Simulation summary

the Mo-Pt compound MoPt2 (No. 71) was studied in PET-OMat-S (machine-learned potential), where its average volume per atom equals 15.4 Å³/atom. Experiment gives it a volume of 14.77 Å³/atom (diffraction).

Within rVV10, the chromium aluminum selenide CrAlSe3 (No. 11) is found to have an average volume per atom of 24.1 Å³/atom.

Within DFT (r2SCAN), ScSe (scandium monoselenide) (No. 187) is found to have an average volume per atom of 20.6 Å³/atom. In experiments on ScSe (Fm-3m), the volume is 20.09 Å³/atom (diffraction).

Within r²SCAN+D3(BJ), the Be-Zr compound Be2Zr (No. 191) is found to have an average volume per atom of 13.4 Å³/atom.

Within DFT (r2SCAN), W5Ag (Cmmm) is found to have an average volume per atom of 16.2 Å³/atom.

Within hybrid DFT (HSE06), Ba2ZnBi2 (Ibam) is found to have an average volume per atom of 38.0 Å³/atom. When it is measured, the volume is 36.96 Å³/atom (200 K, diffraction).

the Sc-Pd-Al compound Sc4Pd2Al (No. 166) was studied in MS-B86bl, where its average volume per atom equals 20.4 Å³/atom.

Within vdW-DF3-opt1, Sb2H8IBr (No. 99) is found to have an average volume per atom of 15.7 Å³/atom.

SiGe (P4122) was studied in GAM, where its average volume per atom equals 22.1 Å³/atom.

Within DFT (r2SCAN), the Ni-In-Sn-Bi compound Ni4In2SnBi5 (No. 111) is found to have an average volume per atom of 22.6 Å³/atom.

Mg2Hg6SeSTe6 (Pm) was studied in SG4, where its average volume per atom equals 31.9 Å³/atom.

Within DFT (r2SCAN), ordered Cs0.5K0.5MgSb (No. 99) is found to have an average volume per atom of 35.1 Å³/atom.

Within MS1, Zn8N4H3F (No. 21) is found to have an average volume per atom of 10.8 Å³/atom.

the Ba-Mg compound Ba4Mg3 (No. 139) was studied in MACE-MPA-0 (machine-learned potential), where its average volume per atom equals 44.1 Å³/atom.

the Ti-Rh-Sn compound TiRh2Sn (No. 71) was studied in r²SCAN+SOC, where its average volume per atom equals 15.5 Å³/atom.

the niobium tungsten ruthenium oxide Nb2WRuO8 (No. 65) was studied in PET-OMat-S (machine-learned potential), where its average volume per atom equals 11.9 Å³/atom.

Within CHGNet 0.3.0 (machine-learned potential), the strontium chromium nitride Sr2CrN3 (No. 2) is found to have an average volume per atom of 16.0 Å³/atom. Experimentally, it has a volume of 15.60 Å³/atom (173 K, diffraction).

Within PBE0-1/3, In2MgS2Te2 (No. 5) is found to have an average volume per atom of 30.7 Å³/atom.

Within r²SCAN+rVV10, TiCoGe2 (P4/nmm) is found to have an average volume per atom of 14.2 Å³/atom.

the Rh-Ag-In compound Rh5AgIn4 (No. 123) was studied in r²SCAN+rVV10, where its average volume per atom equals 16.1 Å³/atom.

Br2ICl (No. 12) was studied in r²SCAN+D3(BJ), where its average volume per atom equals 32.8 Å³/atom.

Within DFT (r2SCAN), the niobium vanadium molybdenum silicide NbV2Mo3Si2 (No. 5) is found to have an average volume per atom of 14.3 Å³/atom.

Within PET-OMat-S (machine-learned potential), Ca2NH (calcium nitride hydride) (No. 166) is found to have an average volume per atom of 16.2 Å³/atom. Measurements on Ca2NH (Fd-3m) find a volume of 16.28 Å³/atom (293 K, diffraction).

Within EAM (force field), W3Mo4 (C2/m) is found to have an average volume per atom of 15.8 Å³/atom.

the Ir-Co-Al compound Ir4CoAl5 (No. 123) was studied in DFT (PBEsol), where its average volume per atom equals 13.0 Å³/atom.

CrSiTe3 (chromium silicon telluride) (No. 148) was studied in r²SCAN+D3(BJ), where its average volume per atom equals 27.7 Å³/atom.

Within DFT (PBEsol), KPtF6 (potassium hexafluoroplatinate(V)) (No. 166) is found to have an average volume per atom of 15.3 Å³/atom.

Within DFT (PBEsol), Sn4GeC3 (No. 8) is found to have an average volume per atom of 18.9 Å³/atom.

Ta2Mo2C3 (C2/m) was studied in r²SCAN+D3(BJ), where its average volume per atom equals 11.8 Å³/atom.

Within DFT (r2SCAN), Sc3TiCo16Au4 (P-43m) (remark: doubtful) is found to have an average volume per atom of 13.2 Å³/atom.

Hf3VS4Se4 (Pm) was studied in r²SCAN+D3(BJ), where its average volume per atom equals 22.4 Å³/atom.

Sn4PbHgTeSSe4 (No. 65) was studied in DFT (PBEsol), where its average volume per atom equals 26.4 Å³/atom.